Computed values

Formula & Space group & System & measured & Method & Remark & Result \\
\hline
monoclinic sodium cadmium germanide Na$_{6}$CdGe$_{2}$ (010) & #12 & film 10.4 angstroms in thickness & - & MGGAC & - & ionization potential (IP) 3.26 eV \\
monoclinic barium scandium copper telluride BaScCuTe$_{3}$ & #11 & Sb incorporated on the Te sublattice (next to 3 Sc), site fraction 1/18 & - & DFT (r2SCAN) & - & lattice parameter a 9.173 Å; lattice parameter b 4.311 Å; unit-cell edge length c 9.775 Å; average of the 3 shortest interatomic distances from the doping site 2.900 Å; atomic volume change ΔΩ/Ω$_{0}$ -0.078 % \\
rhombohedral lithium calcium chloride LiCaCl$_{3}$ & #161 & Sr incorporated on the Ca sublattice, site fraction 1/6 & - & PBE0-1/3 & - & calculated maximum gap around the Fermi energy 8.531 eV; calculated energy of the lowest unoccupied state relative to the highest occupied state 8.531 eV \\
monoclinic Hf2 S3 Se1 & #6 & two-dimensional crystal, 4 ML & - & GAM & doubtful & electron affinity χ 4.88 eV \\
tetragonal barium vanadium nickel arsenide BaVNiAs$_{2}$ (100) & #119 & film 5.9 angstroms in thickness & - & PBEsol+DMFT & - & highest long-lived on-site d-electron moment in the paramagnetic (PM) phase 2.055 μ_B; max. d-shell μ$_{inst}$ 2.617 μ_B \\
Zr2N & I41/amd & (101) surface, 8.1 Å film & - & DFT-PBEsol & - & N(E) within ~0.2 eV of E$_{F}$ 0.975 states/eV per atom \\
rhombohedral magnesium mercury zinc telluride MgHg$_{2}$Zn$_{2}$Te$_{5}$ (11$\bar{2}$0) & #160 & film 4.5 angstroms in thickness & - & hybrid DFT (HSE06) & - & calculated direct band gap 2.658 eV \\
rhombohedral Bi1 In4 O8 Sb3 & #166 & - & - & DFT-PBEsol & - & formation energy -1.24 eV/atom \\
rhombohedral Pt-Ni-Ag compound Pt$_{2}$NiAg (11$\bar{2}$0) & #166 & film 6.8 angstroms in thickness & - & HISS & doubtful: the run may have ended in a false, metastable or unconverged electronic or spin state & total magnetic moment per atom 0.38 μ_B/atom \\
orthorhombic Y-Sc-Pd-Cu compound YSc$_{3}$Pd$_{8}$Cu$_{4}$ & #71 & - & - & DFT (r2SCAN) & - & calculated band gap 0.00 eV \\
orthorhombic Zr-Au-In-Sn compound ZrAuInSn & #47 & neutral Zr-on-Au antisite defect, 32-site supercell & - & DFT (r2SCAN) & - & N(E) within ~0.4 eV of E$_{F}$ 0.443 states/eV per atom \\
hexagonal Au-Ag-Al compound Au$_{3}$Ag$_{3}$Al$_{2}$ & #189 & - & - & DFT-PBEsol & - & lowest Γ-point phonon frequency excluding acoustic modes (imaginary reported as negative) 52.22 1/cm \\
zinc-blende CdTe & #216 & Sn incorporated on the Cd sublattice, site fraction 1/16 & undoped CdTe (cubic, F-43m): band gap = 1.44 eV (direct) & hybrid DFT (HSE06) & - & calculated maximum gap around the Fermi energy 1.096 eV; calculated energy of the lowest unoccupied state relative to the highest occupied state 1.096 eV \\
stannite Cu$_{2}$ZnSiTe$_{4}$ & #121 & Ti incorporated on the Zn sublattice, site fraction 1/5 & - & r2SCAN0 & - & total magnetic moment per cell 2 μ_B; largest local spin magnetic moment μ$_{spin}$ 1.603 μ_B \\
orthorhombic Ti-Co-Al compound TiCoAl (010) & #63 & film 10.4 angstroms in thickness & - & DFT-PBEsol & - & N(E) within ~0.2 eV of E$_{F}$ 0.946 states/eV per atom \\
triclinic magnesium titanium oxide MgTiO$_{3}$ (100) & #2 & film 10.0 angstroms in thickness & - & hybrid DFT (HSE06) & - & ionization potential (IP) 6.54 eV \\
monoclinic Bi1 Ge1 Sb1 Te4 & #6 & two-dimensional crystal, number of layers: 1 & - & MS1 & doubtful & ionization potential (IP) 5.19 eV \\
tetragonal scandium titanium tin oxide Sc$_{2}$Ti$_{2}$Sn$_{2}$O & #139 & F incorporated on the O sublattice, site fraction 1/5 & - & DFT-PBEsol & - & N(E) within ~0.4 eV of E$_{F}$ 0.888 states/eV per atom \\
tetragonal As1 Ge1 Ni1 Zr1 & #129 & - & - & r2SCAN+rVV10 & - & N(E) within ~0.2 eV of E$_{F}$ 0.795 states/eV per atom \\
triclinic molybdenum tungsten iron sulfide MoW$_{2}$FeS$_{4}$ & #2 & - & - & MACE-MPA-0 (machine-learned potential) & - & formation energy -0.40 eV/atom \\
Zn3V2O8 & Cmce & Ag substituting for Zn (site 2 of 2), 1 in 6 & undoped Zn3V2O8 (Cmce): band gap = 2.96 eV (powder, UV-vis absorption edge with integrating sphere) & hybrid DFT (HSE06) & - & calculated maximum gap around the Fermi energy 1.876 eV; calculated energy of the lowest unoccupied state relative to the highest occupied state 1.876 eV; total magnetic moment per cell 1 μ_B; largest local spin magnetic moment μ$_{spin}$ 0.542 μ_B \\
orthorhombic Mg-Zr-Pt compound Mg$_{3}$ZrPt$_{2}$ (110) & #26 & film 3.7 angstroms in thickness & - & r2SCAN+SOC & - & N(E) within ~0.2 eV of E$_{F}$ 0.506 states/eV per atom \\
hexagonal Zr-Au-Ga compound ZrAuGa (11$\bar{2}$0) & #186 & film 6.5 angstroms in thickness & - & optPBE-vdW & doubtful: it includes the strain energy of another functional's geometry & surface energy σ 1.62 J/m2 \\
hexagonal zirconium nickel germanide ZrNi$_{3}$Ge$_{2}$ (10$\bar{1}$0) & #194 & film 10.3 angstroms in thickness & - & hybrid DFT (HSE06) & - & N(E) within ~0.2 eV of E$_{F}$ 0.500 states/eV per atom \\